formula, symmetry, method, bulk modulus K [GPa], experiment
ScRuB2, Pnma, r2SCAN, 217, -
ε-Co, P4_132, r2SCAN, 215, "Co (hexagonal, P63/mmc): bulk modulus 190.4 GPa (single crystal, 298 K, Reuss value from single-crystal elastic constants)"
LiTa3O8, C2/c, r2SCAN+rVV10, 126, -
Sm2O2Se, P-3m1, r2SCAN+rVV10, 117, -
Fe2Ni8Ge, C2/m, r2SCAN, 202, -
Co8InO4(PO4)3F4, P1, r2SCAN+U, 118, -
W, Pm-3n, r2SCAN, 316, "W (bcc, Im-3m): bulk modulus 311 GPa (single crystal, 300 K, adiabatic)"
Lu2RuSn2, C2/m, r2SCAN, 91, -
La4Mg3Sn, R-3m, r2SCAN+rVV10, 39, -
Ta3Nb2Ge4, P21/c, r2SCAN, 173, -
Mg3ZrZn4, P4/mmm, r2SCAN, 72, -
RuB, P-6m2, r2SCAN+rVV10, 331, bulk modulus 261 GPa (powder)
NdU2Ni9, R-3m, r2SCAN, 156, -
LaNiSn, Pnma, r2SCAN+rVV10, 74, -
Ba16RhZr3Ti12O48, R3m, r2SCAN, 134, -
Y2RhZn, P2_1/m, r2SCAN, 78, -